{"formula": "KNa2O4V", "sg": "I-42m, No. 121", "xc": "r²SCAN", "atomic volume [A^3/atom]": 14.9}
{"formula": "Al3Ga3MoPt", "sg": "Cmmm, No. 65", "xc": "r²SCAN", "atomic volume [A^3/atom]": 18.4}
{"formula": "MnO2Tl", "sg": "P-1, No. 2", "xc": "PBEsol", "atomic volume [A^3/atom]": 16.2}
{"formula": "Cr3Li2NbO8", "sg": "P63mc, No. 186", "xc": "r²SCAN+U", "atomic volume [A^3/atom]": 10.1}
{"formula": "NaCaIr2As2", "sg": "P21", "case": "no spin", "xc": "r²SCAN", "atomic volume [A^3/atom]": 21.0}
{"formula": "AsF10NS2", "sg": "P21, No. 4", "xc": "r²SCAN", "atomic volume [A^3/atom]": 16.0, "experiment": "AsF10NS2 (Pbca): volume = 15.87 Å³/atom (diffraction)"}
{"formula": "HMnO4P", "sg": "C2/c, No. 15", "xc": "r²SCAN+U", "atomic volume [A^3/atom]": 10.8}
{"formula": "Sb2Te3", "sg": "C2/c, No. 15", "xc": "r²SCAN+D4", "atomic volume [A^3/atom]": 31.6, "experiment": "Sb2Te3 (R-3m): volume = 31.24 Å³/atom (diffraction)"}